* Co2AgCu (R-3m), spins up-down-up-down: WC net spin moment 0.00 μB per atom
* FeGa intermetallic (Pm$\bar{3}$m): rSCAN net spin moment 1.11 μB per atom
* Co3AgAl3 (I4mm), on the lattice of Co3AgCu3: PBEsol net spin moment 0.46 μB per atom
* VSn$_2$PtS$_8$ (vanadium tin platinum sulfide) (P$\bar{3}$m1), using the VSn$_2$PtSe$_8$ cell parameters: r2SCAN+rVV10 net spin moment 0.08 μB per atom
* Mn$_2$PtIn intermetallic (F$\bar{4}$3m), using the Mn$_2$CoIn cell parameters: PBEsol net spin moment 0.16 μB per atom; vs experimental value: unstrained Mn2PtIn (inverse tetragonal Heusler, I-4m2): saturation moment per atom 0.4 μB (1.8 K, magnetometry)
* ZrTa$_2$Fe$_3$ intermetallic (P4/mmm), (001) plane strained biaxially by -1.2%: AM05 net spin moment 0.27 μB per atom
* TlCrO$_2$Cl$_2$ (Pmm2), ferromagnetic (100) sheets with alternating magnetization: rVV10 net spin moment 0.00 μB per atom
* Pt$_3$Ni$_2$Al intermetallic (Cmmm): PBEsol net spin moment 0.20 μB per atom